According to LDA, AlCaCu2 [R-3m] has an elastic Debye temperature of 358.6 K.
At the rVV10 level, C18H4F4N4S4 [P-1] (at 4.5 GPa) (remark: doubtful: the cell isn't fully relaxed) shows a volume of 10.2 Å³ per atom. Experiment gives C18H4F4N4S4 (P-1) at ambient pressure a volume of 12.15 Å³/atom (93 K, diffraction).
According to r²SCAN, Cu2InAlO4 [P2/m] has a shortest distance from O to its first shell of neighbours of 1.842 Å and a longest distance from O to its first shell of neighbours of 2.185 Å.
According to r²SCAN, Co4CuSb3Sr2 [P-4m2] has a volume of 19.9 Å³ per atom.
At the PET-OMat-S (machine-learned potential) level, Sb4Te3 [R-3m] (+5.4% shear strain between [11-20] and [0001]) shows an energy relative to the unstrained cell of 4.732 meV/atom and a shear stress of 0.833 GPa.
At the BEEF-vdW level, hcp Al (shear strain of +3.6% between the [0001] and [11-20] directions) shows a density of states within about 0.2 eV of the Fermi level of 0.421 states/eV per atom and a mean Fermi velocity of 14.41 10⁵ m/s.
According to PBEsol, Cr3V5 [P4/mmm] (+1% [110] uniaxial strain) has a density of states within about 0.2 eV of the Fermi level of 1.127 states/eV per atom, an energy relative to the unstrained cell of 0.321 meV/atom and a uniaxial stress, positive in tension of 0.719 GPa.
According to SCAN, GeSi [I-4m2] has a formation energy of 0.42 eV per atom.